Simulation summary

r²SCAN run on θ-Al₂O₃, under uniaxial strain of +0.8% in the [100] direction finished: lowest optical phonon at the zone centre (negative if imaginary) = 197.8 cm⁻¹, mean lattice thermal conductivity at 300 K = 39.62 W/(m K), mean lattice thermal conductivity at 300 K with a single isotope of each element = 39.69 W/(m K); vs measured: unstrained Al2O3 (phase not stated): thermal conductivity = 40 W/(m K) (273.2 K, typical value)
HSE run on tetragonal Ba₄Ca₃ScSb₄ (I4̄2m) finished: formation energy = -0.9 eV/atom
r2SCAN+SOC run on rhombohedral LuAgSeTe (R3̄m) finished: volume = 26 Å³/atom
HSE run on trigonal ordered Sn₀.₆Ge₀.₄Te₂ (P3̄m1) finished: calculated band gap = 0.0 eV
GGA-PBEsol run on IrRu (I41/amd) finished: phonon-limited resistivity at 300 K = 6 μΩ cm
DFT-LDA run on monoclinic W₂Nb₂S₄TeSe₃ (Pm) finished: calculated band gap = 0.0 eV
HSE run on rhombohedral SiO₂ (R32), at 10 GPa finished: calculated smallest direct gap = 7.411 eV; vs measured: SiO2 (P42/mnm) at ambient pressure: optical gap = 8.75 eV (single crystal, 290 K, optical absorption threshold)
HSE run on orthorhombic Pb₂MgSe₂Te (Immm) finished: formation energy = -0.7 eV/atom
GGA-PBEsol run on trigonal Cr₆S (P3̄1m) finished: formation energy = 0.3 eV/atom
evGW0@r2SCAN run on tetragonal Zn₂GeSiN₄ (I4̄) finished: calculated smallest direct gap = 4.416 eV
r²SCAN run on rhombohedral Ga₂Al₃P₃As₂ (R3m) finished: volume = 21 Å³/atom
GGA-PBEsol run on Ge3Pb3C2 (Cm) finished: calculated band gap = 0.0 eV
GGA-PBEsol run on cubic CrFe₄Ni (F4̄3m) (remark: doubtful) finished: bulk modulus = 192 GPa
CAM-B3LYP run on Cd3ZnSe2Te2 (P3m1) finished: calculated band gap = 3.5 eV
r²SCAN run on tetragonal LiLa₂AuO₂Se₂ (P4̄m2), (001) biaxial strain, ε = +1.6% finished: lattice constant a = 4.190 Å, lattice constant c = 8.945 Å, density = 7.103 g/cm³, mean distance to the nearest neighbour = 2.534 Å, shortest distance from Li to its first shell of neighbours = 2.665 Å, longest distance from Li to its first shell of neighbours = 2.963 Å
DFT-LDA run on tetragonal WSe₂O (P4/mmm) finished: density of states within about 0.4 eV of the Fermi level = 0.348 states/eV per atom
GGA-PBEsol run on triclinic Pb₂HgS₂Se (P1) finished: highest zone-centre vibration of the computed cell = 252.5 cm⁻¹
BLYP run on rhombohedral NiPtBr₆ (R3̄) (remark: not the ground state) finished: net magnetic moment = 0.2 μB/atom
HSE run on tetragonal Mo₂Ru₃Al (P4/mmm) finished: bulk modulus = 283 GPa
r²SCAN run on NaAg2ScCl6 (R-3) (remark: doubtful) finished: hole mass (harmonic mean over directions) = 2.458 m_e
HSE run on AuMgCuZn (F-43m) (remark: doubtful: it includes the strain energy of another functional's geometry) finished: formation energy = -0.3 eV/atom
HSE run on tetragonal SrGeP (P4/nmm) finished: lowest optical phonon at the zone centre (negative if imaginary) = 24.88 cm⁻¹
GGA-PBEsol run on BaCa3Se4 (P4/mmm), at 4 GPa (remark: without LO-TO splitting) finished: highest zone-center phonon frequency = 254 cm-1
r²SCAN run on TiMo4 (R-3m), on the lattice of CrMo4 finished: density of states within about 0.2 eV of the Fermi level = 0.490 states/eV per atom
DFT-LDA run on orthorhombic TiTe (Pnma) finished: calculated band gap = 0.0 eV
PET-OMat-S+D3(BJ) (machine-learned potential) run on 2H-WS₂, under uniaxial strain of +1.5% in the [112̄0] direction finished: mean lattice thermal conductivity at 300 K = 123.1 W/(m K), lattice thermal conductivity across the c axis at 300 K = 183.3 W/(m K), lattice thermal conductivity along the c axis at 300 K = 2.608 W/(m K), mean lattice thermal conductivity at 300 K with a single isotope of each element = 168.7 W/(m K); vs measured: unstrained WS2 (P63/mmc): thermal conductivity = 53 W/(m K) (bilayer), thermal conductivity = 124 W/(m K) (in the basal plane, 295 K), thermal conductivity = 1.7 W/(m K) (along c, 295 K)
SCAN+rVV10 run on Ba2CuIn (Fm-3m) finished: volume = 34 Å³/atom
GGA-PBEsol run on orthorhombic ordered HgS₀.₂₅Te₀.₇₅ (Pmm2) (remark: without LO-TO splitting) finished: highest zone-center phonon frequency = 231 cm-1
PET-OMat-S (machine-learned potential) run on rhombohedral Y₂CoNiSe₆ (R3̄) finished: formation energy = -0.9 eV/atom
GGA-PBEsol run on TiHfNbIr (F-43m) finished: phonon-limited resistivity at 300 K = 19 μΩ cm
GGA-PBEsol run on tetragonal PbTe₃ (P4/mmm) (remark: without LO-TO splitting) finished: highest zone-center phonon frequency = 133 cm-1
HLE17 run on rhombohedral Ra₂AsI (R3̄m) finished: mean electron effective mass = 0.57 m_e